- C3Si (space group R3m): DFT-LDA calculated band gap E_g 1.44 eV
- orthorhombic AgCuSn2 (space group No. 25): DFT (PBEsol) V/N 20.8 Å3/atom
- BaPbTi2O6 (space group P4/mmm), at 15 GPa: optB88-vdW V/N 11.8 Å3/atom
- wurtzite CdS (space group No. 186): DFT (r2SCAN) effective mass of electrons 0.16 m_0; vs lab value: electron mass 0.2 m_e (0 K)
- cubic Ni3N4 (space group No. 227), constrained to the Ni3O4 lattice: DFT (PBEsol) electronic density of states near the Fermi level (within about 0.4 eV) 0.584 states/eV per atom, VRH shear modulus G 78.90 GPa, E_VRH 211.1 GPa, single-crystal elastic constant C11 302.0 GPa, single-crystal elastic constant C12 173.9 GPa, single-crystal elastic constant C44 90.70 GPa
- Ge2SeTe, sheet, +0.5% biaxial strain in its plane: DFT-LDA electron affinity (EA) 3.87 eV
- monoclinic Ge7C (space group No. 8): DFT (PBEsol) mass density 5.474 g/cc, mean nearest-neighbour distance 2.226 angstrom, lattice constant a 12.64 angstrom, b-axis lattice constant 3.815 angstrom, unit-cell parameter c 6.646 angstrom, conventional unit cell angle β 99.96 degrees
- rhombohedral GeSiCSn (space group No. 160), +1% uniaxial deformation along [0001]: DFT (PBEsol) lattice constant a 3.719 angstrom, unit-cell parameter c 18.54 angstrom, mass density 5.190 g/cc, mean nearest-neighbour distance 2.098 angstrom, minimum first-shell coordination distance d_min of Si 1.896 angstrom, maximum distance from Si to its first-shell neighbors 1.896 angstrom
- tetragonal PbSiC2 (space group No. 115): r2SCAN+rVV10 V/N 13.9 Å3/atom
- tetragonal NiO (space group No. 129): rev-vdW-DF2 electronic density of states near the Fermi level (within about 0.4 eV) 0.864 states/eV per atom, VRH shear modulus G 33.73 GPa, E_VRH 91.04 GPa, single-crystal elastic constant C11 431.3 GPa, single-crystal elastic constant C12 122.6 GPa, single-crystal elastic constant C13 42.12 GPa; vs lab value: NiO (Fm-3m): shear modulus 90.8 GPa (at 298 K, from the elastic constants), Young's modulus 231.9 GPa (single crystal, 298 K)
- rhombohedral GaAlO3 (space group No. 160), (0001) plane strained biaxially by -1%: TPSS V/N 9.7 Å3/atom
- InBiSb4Se6Te3, freestanding sheet, biaxial in-plane strain ε = +1.2%: DFT (PBEsol) reciprocal of the direction-averaged inverse hole effective mass 0.566 m_0, E_strained − E_unstrained 2.014 meV/atom, mean in-plane 2D stress (positive = tensile) 0.935 N/m